At the r2SCAN+D3(BJ) level, C6H4F8N2O6 (P-1) (uniaxial [100] strain of -0.5%) shows a volume of 10 Å³ per atom. Experiment gives unstrained C6H4F8N2O6 (P-1) a volume of 11.69 Å³/atom (293 K, diffraction). According to DFT-PBEsol, C3Nb2Ti2 (R-3m) has a volume of 12 Å³ per atom. At the DFT (r2SCAN) level, FeHgLa2O6 (R3) (R3 site ordering, fraction of unlike pairs = 43%) shows a volume of 13 Å³ per atom. According to hybrid DFT (HSE06), CuNi2PtTi4 (P4mm) has a volume of 14 Å³ per atom. According to DFT (r2SCAN), BaO6SrVZr (F-43m) has a volume of 13 Å³ per atom. At the DFT-PBEsol level, BiNa2Tl (Pmmn) shows a volume of 27 Å³ per atom. According to hybrid DFT (HSE06), CaIn2Sb (P4/mmm) (at a pressure of 1.5 GPa) has a volume of 26 Å³ per atom. At the DFT-PBEsol level, Ni2CuAl5 (Imm2) shows a volume of 13 Å³ per atom. At the BEEF-vdW level, AgAu3Sn (C2/c) shows a volume of 20 Å³ per atom. According to DFT-PBEsol, Te8V5 (C2/m) has a volume of 23 Å³ per atom. According to DFT-PBEsol, AlCo (Pnma) has a volume of 12 Å³ per atom. According to DFT (r2SCAN), ordered Ti0.5Hf0.5N (R-3m) (at a pressure of 2 GPa) has a volume of 11 Å³ per atom. At the r2SCAN+D3(BJ) level, O (C2/m) (at a pressure of 1.5 GPa) shows a volume of 11 Å³ per atom. At the rVV10 level, S6SnTa2 (P-1) shows a volume of 23 Å³ per atom. At the PET-OMAD-S (machine-learned potential) level, C4NbScZr2 (P2/m) shows a volume of 12 Å³ per atom. At the PET-OMat-S (machine-learned potential) level, Ag3CrTe4 (Imm2) shows a volume of 31 Å³ per atom.